Simulation summary

| Compound | Symmetry | System | Method | Remark | Result | measured |
|---|---|---|---|---|---|---|
| B19 TiAu martensite | - | +0.75% uniaxial strain along [010] | r²SCAN | - | DOS near EF (about ±0.2 eV) 0.763 states/eV per atom; mean carrier speed at the Fermi energy 3.604 10⁵ m/s; near-EF spin polarization 3.28 %; largest local magnetic moment (spin contribution) 0.900 μB; strain energy 0.238 meV atom⁻¹; longitudinal stress in uniaxial tension (+) or compression (−) 0.734 GPa | unstrained TiAu (orthorhombic Pmma): ordered moment 0.15 μB (for Ti, neutron diffraction) |
| tetragonal F6 Hf1 Nb1 | P4/mmm, No. 123 | P4/mmm order with 67% unlike pairs | LDA | doubtful: it includes the strain energy of another functional's geometry | energy relative to the Fm-3m ordering -5.954 meV atom⁻¹ | - |
| tetragonal Cu1 Li1 O4 Sr2 | P4/mmm, No. 123 | - | PBEsol | doubtful | calculated lowest direct band-gap energy E_dir 0.802 eV | - |
| monoclinic Si4 Ta1 Ti1 | P2/c, No. 13 | +1.5% biaxial strain in the (100) plane, other dimensions held | r²SCAN | - | mean distance to the closest neighbouring atom 2.557 Å; shortest Ta–neighbor distance in the first coordination shell 2.605 Å; d_max from Ta to its first coordination shell 3.293 Å | - |
| tetragonal Al1 Ir4 Ta3 | P4/mmm, No. 123 | - | MACE-MPA-0 (machine-learned potential) | - | bulk modulus B 280 GPa | - |
| monoclinic ordered Cd0.75Zn0.25Se | C2/m, No. 12 | - | PET-OMAD-S (machine-learned potential) | without LO-TO splitting | highest-frequency Γ mode without LO–TO splitting 162 cm^-1 | - |
| orthorhombic B6 Nb5 | Cmmm, No. 65 | -1.6% biaxial strain in the (100) plane | r²SCAN | - | DOS near EF (about ±0.4 eV) 0.255 states/eV per atom; strain energy 10.82 meV atom⁻¹; ⟨σ∥⟩ (tension positive) -10.40 GPa | - |
| tetragonal Ge4 Ni3 Y2 Zn1 | P-4m2, No. 115 | at 4 GPa | MACE-MPA-0 (machine-learned potential) | - | volume 16.1 A^3/atom | - |